DFT results

crystal; space group; system; functional; remark; result; experimental value
trigonal ordered Sn0.25Si0.75; P3m1, #156; (11-20)-oriented surface, H-terminated 4.0 Å slab; PBEsol; -; surface energy referenced to the bulk and molecular H2 0.172 J/m^2; -
trigonal HfIn2MgO6; P-3m1, #164; (11-20)-oriented surface, 5.2-Å-thick slab; HSE06@PBE; -; conduction band minimum below the vacuum level 3.47 eV; -
YNiO3; Pnma; -; SevenNet-0 (machine-learned potential); -; average volume per atom 11.1 Å³/atom; -
orthorhombic Ag2La; Imma, #74; (110)-oriented surface, 4.0-Å-thick slab; SevenNet-0 (machine-learned potential); -; surface energy γ 0.91 J/m^2; -
monoclinic Ge6Ni5Pd3Si2; Pm, #6; -; PBEsol; -; "density of states within about 0.4 eV of the Fermi energy 0.323 states/eV per atom; alloy formation enthalpy from the P21/m parent compounds Pd4SiGe3 and Ni4SiGe3 26.95 meV atom⁻¹"; -
monoclinic Ge3Si5Sn4; Cm, #8; neutral v_Si (site 1 of 5), 36-atom cell, chemical potentials of the pure elements; LDA; doubtful: it includes the strain energy of another functional's geometry; E_form 1.42 eV; -
rhombohedral ordered Cd0.2Zn0.8S0.8Se0.2; R3m, #160; -; Stillinger-Weber (force field); -; compression modulus 83 GPa; -
monoclinic AgAl; Pm, #6; Si_Al (site 2 of 4), 1 of 16 replaced; PBEsol; -; density of states within about 0.4 eV of the Fermi energy 0.312 states/eV per atom; -
BaIr2P2; I4/mmm; Se substituting for P, 1 in 10; PBEsol; -; density of states within about 0.4 eV of the Fermi energy 0.416 states/eV per atom; -
tetragonal AsLiMg; P4/nmm, #129; -; PET-MAD-S 1.6 (machine-learned potential); -; average volume per atom 17.4 Å³/atom; -
anti-CdCl2-type Cs2O; R-3m, #166; (11-20)-oriented surface, 10.3-Å-thick slab; TPSS; -; theoretical E_g (direct) 1.036 eV; bulk Cs2O (R-3m): smallest direct gap 2.2 eV (powder, 4.2 K, optical absorption)
trigonal AlBN2; P3m1, #156; (11-20)-oriented surface, 5.7-Å-thick slab; HSEsol; -; theoretical E_g (direct) 3.583 eV; -
C16 FeZr2; -; neutral Zr_i, supercell of 24 atoms, under zirconium-rich conditions; r2SCAN+SOC; doubtful: it includes the strain energy of another functional's geometry; E_form 3.57 eV; -
rhombohedral NaO2Ti; R3m, #160; Zr_Ti, 1 of 7 replaced; r2SCAN; -; "lattice parameter a 2.989 Å; lattice constant c 16.92 Å; mean distance between the dopant and its 6 nearest neighbours 2.111 Å; change in cell volume per atom 3.086 %"; -
monoclinic ordered In0.8Ga0.2Sb0.6As0.4; Cm, #8; -; PBEsol+D3(BJ); -; alloy formation enthalpy from the Imm2 parent compounds In4GaSb5 and In4GaAs5 8.715 meV atom⁻¹; -
monoclinic O6Si2Sn; C2, #5; In_Sn, 1 of 4 replaced; PBE; doubtful: it includes the strain energy of another functional's geometry; substitutional energy 2.26 eV; -